Calculated properties

Compound & Symmetry & Case & lab value & Theory & Volume [Å³ per atom] \\
\hline
AlZr3Ge2Te3 & Pmm2, #25 & - & - & r2SCAN+rVV10 & 21.7 \\
Lu3InO6 & Ia-3, #206 & - & - & DFT (r2SCAN) & 13.7 \\
AlV2O4 & P2/m, #10 & - & AlV2O4 (Fd-3m): volume 9.82 Å³/atom (diffraction) & DFT (r2SCAN) & 9.7 \\
K2Mo9N12 & P-31m & - & - & DFT (r2SCAN) & 11.6 \\
PtAlO2 & R-3m, #166 & - & - & DFT (LDA) & 10.1 \\
MnSc2Se2S2 & Cm, #8 & - & - & DFT (r2SCAN) & 21.6 \\
KInO2 & Pbca & - & - & DFT (r2SCAN) & 17.6 \\
AcCu3 & Immm, #71 & - & - & r2SCAN+rVV10 & 18.2 \\
MoAl2 & P6_222, #180 & - & - & DFT (r2SCAN) & 15.2 \\
UCo15Ga16 & Fm-3m, #225 & NSP calculation & - & DFT (r2SCAN) & 12.2 \\
Hf2N2Te & P4_2/mmc, #131 & - & - & DFT (r2SCAN) & 19.1 \\
MgTe & Cmcm & - & MgTe (P63mc): volume 33.00 Å³/atom (diffraction) & HSE06+D3 & 33.8 \\
K6Tl3Hg10VS20 & C2, #5 & - & - & r2SCAN+rVV10 & 26.8 \\
Sc15HfIrSi15O56 & C2 & - & - & DFT (r2SCAN) & 9.3 \\
Ge3Te2O12 & R-3, #148 & - & - & hybrid DFT (HSE06) & 10.2 \\
Ba2CuP2 & C2/m, #12 & - & - & vdW-DF-cx & 26.8 \\